DFT results

cadmium telluride (space group P3m1)
functional: PBE+D3(BJ)
volume: 39 Å³ per atom
experiment: CdTe (F-43m): volume = 34.01 Å³/atom (diffraction)